Q: What does WC give for In2HfBr2I4 (C2/m)?
A: The calculated smallest direct gap is 2.033 eV.

Q: What does r2SCAN give for intermetallic CsLiTlBi (No. 160)?
A: The calculated smallest direct gap is 0.973 eV.

Q: What does HSE06 give for MgHgTe2 (Pmn21) (+1.5% uniaxial strain along [010], other dimensions held)?
A: The calculated smallest direct gap is 1.253 eV, the hole mass (harmonic mean over directions) is 0.439 m_e, the energy relative to the unstrained cell is 1.429 meV/atom and the uniaxial stress, positive in tension is 0.882 GPa.

Q: What does HSE06 give for Pt$_2$Te$_2$Se$_3$S$_5$ (No. 1)?
A: The calculated smallest direct gap is 0.868 eV.

Task: estimate the r2SCAN result for Y$_6$ScGaN$_8$ (yttrium scandium gallium nitride) (No. 10).
Answer: calculated smallest direct gap 0.759 eV

Task: estimate the HSE06+D3 result for AlGaTe$_2$ (aluminum gallium telluride) (No. 8).
Answer: calculated smallest direct gap 1.834 eV and hole mass (harmonic mean over directions) 0.330 m_e

Q: What does HSE06 give for CoTeCl (P21/m)?
A: The calculated smallest direct gap is 1.816 eV.

In experiments on unstrained Bi2Te2Se (R-3m), the band gap is 0.3 eV.
Q: What does TM give for tetradymite-type Bi$_2$Te$_2$Se (uniaxial strain ε = -0.75% along [1$\bar{1}$00])?
A: The calculated smallest direct gap is 0.388 eV.

Q: What does HSE06 give for Li$_9$BiSb$_2$ (lithium bismuth antimonide) (No. 71)?
A: The calculated smallest direct gap is 1.148 eV and the hole mass (harmonic mean over directions) is 0.256 m_e.

Task: estimate the PBE0 result for ZnBe2BaB2O6F2 (No. 147).
Answer: calculated smallest direct gap 8.145 eV

Q: What does HSE06 give for Y$_2$SO$_6$ (No. 121)?
A: The calculated smallest direct gap is 7.255 eV.

Q: What does r2SCAN+rVV10 give for C7H5Br2NO2 (P-1)?
A: The calculated smallest direct gap is 2.952 eV.

Experimentally, N2 (Pa-3) has an optical gap of 8.5 eV (film, 6 K, VUV absorption).
Q: What does HSE06+D3 give for N (No. 71) (under 3 GPa)?
A: The calculated smallest direct gap is 9.311 eV and the hole mass (harmonic mean over directions) is 3.525 m_e.

Task: estimate the GW (G₀W₀@r2SCAN) result for InPS$_2$Se$_2$ (No. 1).
Answer: calculated smallest direct gap 3.217 eV

Q: What does PBEsol give for Sc3BiTe5Se (P21/m)?
A: The calculated smallest direct gap is 0.462 eV.

Q: What does r2SCAN+D4 give for C$_6$N$_6$O$_3$ (No. 4) (under 4 GPa)?
A: The calculated smallest direct gap is 2.973 eV.

Task: estimate the GW (G₀W₀@HSE06) result for Y2ScGaO6 (R-3).
Answer: calculated smallest direct gap 6.798 eV and median energy of the optical transitions 10.75 eV

In experiments on unstrained TiO2 (anatase, I41/amd), the smallest direct gap is 3.5 eV.
Task: estimate the PBEsol result for anatase TiO$_2$ (No. 141) (-1.5% uniaxial deformation along [100], cell otherwise fixed).
Answer: calculated smallest direct gap 2.477 eV

In experiments on BaO (NaCl type, Fm-3m), the smallest direct gap is 3.98 eV (single crystal, 2 K, direct gap at X point).
Task: estimate the DD-PBE0 result for NiAs-type BaO (No. 194).
Answer: calculated smallest direct gap 4.317 eV

Q: What does PBEsol give for Ga$_6$AlP$_6$As (No. 160) (under 4 GPa)?
A: The calculated smallest direct gap is 1.430 eV.

In experiments on SnS2 (CdI2 type (C6), P-3m1) at ambient pressure, the smallest direct gap is 2.88 eV (direct transition, optical absorption).
Task: estimate the r2SCAN result for SnS$_2$ (tin sulfide) (No. 166) (under 2 GPa).
Answer: calculated smallest direct gap 1.958 eV

Task: estimate the HSE06+D3(BJ) result for C9H9ClO3 (P21) (at 0.5 GPa).
Answer: calculated smallest direct gap 4.286 eV and hole mass (harmonic mean over directions) 2.360 m_e

Q: What does r2SCAN+rVV10 give for C$_7$H$_5$Bi (No. 7)?
A: The calculated smallest direct gap is 1.478 eV.

Measurements on Al2Se3 (wurtzite, P63mc) find a band gap of 3.1 eV (298 K).
Task: estimate the GW (G₀W₀@r2SCAN) result for Al$_2$Se$_3$ (aluminum selenide) (No. 33).
Answer: calculated smallest direct gap 2.127 eV

Experiment gives Li3VO4 (Pmn21) an optical gap of 3.87 eV (single crystal, UV-visible transmission edge).
Q: What does r2SCAN give for Li$_3$VO$_4$ (lithium vanadium oxide) (No. 139)?
A: The calculated smallest direct gap is 0.358 eV.

When Al0.5In0.5N (alloy, wurtzite, P63mc) is measured, the optical gap is 2.56 eV (film, sputtered on sapphire, degenerate n-type 10^20-10^21 cm-3, Burstein-Moss shifted).
Q: What does PBE0 give for InAlN$_2$ (indium aluminum nitride) (No. 29) (lattice fixed to that of GaAlN$_2$)?
A: The calculated smallest direct gap is 4.235 eV.

Task: estimate the HSE06 result for CdMg$_5$Te$_6$ (cadmium magnesium telluride) (No. 156).
Answer: calculated smallest direct gap 2.585 eV, shear modulus (Hill average) 13.86 GPa, Young's modulus (Hill average) 37.05 GPa, elastic constant C11 60.04 GPa, elastic constant C12 28.67 GPa and elastic constant C13 24.91 GPa

When MgAl2S4 (Pnma) is measured, the optical gap is 4.33 eV (at 13 K, by optical absorption, on a single crystal).
Q: What does LDA give for MgAl$_2$S$_4$ (magnesium aluminum sulfide) (No. 166)?
A: The calculated smallest direct gap is 2.095 eV.

Q: What does MS-PBEl give for Cu$_2$CdSiS$_2$Te$_2$ (No. 5)?
A: The calculated smallest direct gap is 0.866 eV.

Q: What does r2SCAN give for In$_2$Al$_3$P$_5$ (indium aluminum phosphide) (No. 160) (biaxially strained by +0.75% in the (10$\bar{1}$0) plane)?
A: The calculated smallest direct gap is 1.933 eV.

Task: estimate the N12-SX result for C$_{28}$H$_{18}$N$_6$ (No. 2).
Answer: calculated smallest direct gap 0.571 eV

Task: estimate the DD-RSH-CAM result for PtLi2Cl6 (Fm-3m).
Answer: calculated smallest direct gap 4.384 eV